Computed values

lanthanum copper oxytelluride in P4/nmm; HSE06; computed smallest valence-to-conduction band gap at the same k-point: 2.244 eV; hole conductivity effective mass (directional harmonic mean): 0.439 mₑ [lab value: band gap = 2.4 eV (powder, optical measurement)]